PET-OMat-S (machine-learned potential) run on Te [P3121], +0.5% uniaxial strain along [0001] (remark: without LO-TO splitting) finished: highest zone-center phonon = 135 cm-1 [observed: unstrained Te (hexagonal (trigonal) tellurium, P3121): highest zone-centre phonon = 141.1 cm⁻¹ (Raman)]
HSE12 run on rhombohedral LiTi₂C [R3m] finished: volume = 15 Å³/atom
r2SCAN meta-GGA run on tetragonal NbZrGe₂As₂ [P4mm] finished: volume = 18 Å³/atom
TM run on tetragonal SrCu₂O₂ [I4₁/amd], -1% [001] uniaxial strain finished: calculated band gap = 1.7 eV [observed: unstrained SrCu2O2 (tetragonal, I41/amd): optical gap = 3.3 eV (direct, approximate)]
DFT (PBEsol) run on monoclinic CdMgZnS₃ [Cc] finished: hole mass (harmonic mean over directions) = 0.434 m_e, shear modulus (Hill average) = 22.00 GPa, Young's modulus (Hill average) = 59.31 GPa, highest zone-centre vibration of the computed cell = 346.8 cm⁻¹, energy of mixing from CdZn2S3 and CdMg2S3 in the Cc structure = 3.399 meV/atom, Poisson's ratio (Hill average) = 0.348
DFT (PBEsol) run on monoclinic RbVOCl₄ [C2] finished: shear modulus (Hill average) = 4.69 GPa, Young's modulus (Hill average) = 11.92 GPa, highest zone-centre vibration of the computed cell = 1033 cm⁻¹, Poisson's ratio (Hill average) = 0.272, longitudinal speed of sound in a polycrystal = 2.319 km/s, transverse speed of sound in a polycrystal = 1.298 km/s
DFT-LDA run on Ga5AlP2As4 [R3], +2.4% uniaxial strain along [1-100] finished: energy relative to the unstrained cell = 4.583 meV/atom, uniaxial stress, positive in tension = 2.807 GPa
vdW-DF2 run on rhombohedral CdHg₃S₂Te₂ [R3m] finished: lowest optical phonon at the zone centre (negative if imaginary) = 14.38 cm⁻¹
r2SCAN+D3(BJ)-ATM run on rhombohedral Mg₃InGaO₆ [R3m] finished: static dielectric constant = 8
r2SCAN meta-GGA run on tetragonal Cu₂Co₂PtNi [P4/mmm] finished: lowest optical phonon at the zone centre (negative if imaginary) = 78.61 cm⁻¹
DFT (PBEsol) run on ilmenite-type MgTiO₃, -3.6% [11̄00] uniaxial strain finished: energy relative to the unstrained cell = 10.87 meV/atom, uniaxial stress, positive in tension = -9.486 GPa
DFT (PBEsol) run on rhombohedral K₃SbSe₃ [R3m] finished: volume = 32 Å³/atom [observed: K3SbSe3 (P213): volume = 33.51 Å³/atom (diffraction)]